## Y5S7 [C2/m]
DFT-r2SCAN results
Wulff-shape surface energy Σγ_hkl A_hkl/ΣA_hkl: 0.69 J/m^2
area fraction of the dominant facet family in the Wulff shape: 54 %
flatness of the Wulff polyhedron: 1.084
elongation ratio of the Wulff shape: 1.02
equilibrium crystal shape (ECS) sphericity Ψ: 0.87
5 nm particle formation energy: -2.259 eV per atom

## RaPtSi3 [I4mm]
DFT-r2SCAN results
K_0: 71 GPa

## Ca3Ga2Ge4O14 (calcium gallogermanate) [C2]
DD-r2SCANH with spin-orbit coupling results
theoretical band gap: 6.7 eV

## La7Ag8GaO16 [Cm]
B3LYP results
electronic part of the relative permittivity (ε_el): 4.07
lowest optical phonon frequency at Γ: 29 cm⁻¹
wavenumber of the highest vibrational mode at the Brillouin zone center with TO–LO splitting: 639 cm⁻¹

## CaIn2O4 (calcium indium oxide) [Pnma]
DFT-HSE06 results
theoretical band gap: 3.6 eV
lab value: band gap 3.88 eV (orthorhombic, powder, diffuse reflectance)

## ZrNi4Pd [F-43m], (111) surface
DFT-r2SCAN results
remark: on the Pd side of (111), O next to Ni and Zr, H to Pd
DFT-r2SCAN reaction barrier for H2O dissociation from the adsorbed molecular precursor: 0.39 eV
DFT-r2SCAN transition-state energy for bond cleavage in H2O: -0.318 eV

## Rh5Pt2 [C2/m], (001) face
DFT-r2SCAN results
work function φ: 4.7 eV

## GdAgGe [P-62m]
DFT-r2SCAN results
cell volume per atom: 21 Å³ per atom
lab value: volume 20.92 Å³/atom (diffraction)

## Ba7BiW16O48 [P1]
r2SCAN+U results
density: 7.26 g/cm³
E_hull (compound itself excluded from the hull): 94 meV per atom

## wurtzite gallium monophosphide
r2SCAN+rVV10 results
formation energy from the elements: -0.5 eV per atom
lab value: GaP (zincblende, F-43m): formation enthalpy -100.4 kJ/mol (298.15 K)

## HfPtZn [Cmcm]
DFT-PBEsol results
cell volume per atom: 17 Å³ per atom

## Ir4Zn3Si [I4/mmm]
DFT-r2SCAN results
formation energy from the elements: -0.4 eV per atom

## Y3Ag4Al4 [Immm]
DFT-r2SCAN results
G: 45 GPa
elastic modulus: 115 GPa

## Sr(NO3)2 (strontium dinitrate) [Pa-3]
DFT-r2SCAN results
K_0: 37 GPa
lab value: bulk modulus 33.7 GPa (at 293 K)

## Mn9Fe4Ga11 [Cmmm]
DFT-r2SCAN results
density: 7.35 g/cm³
E_hull (compound itself excluded from the hull): 91 meV per atom
cohesive energy: 3.41 eV per atom
electronic DOS g(E_F): 0.53 per eV per atom

## Mg4VO5 [I4/m], (001) face
r2SCAN+U results
anion-site hydrogen adsorption energy ΔE_ads: 1.67 eV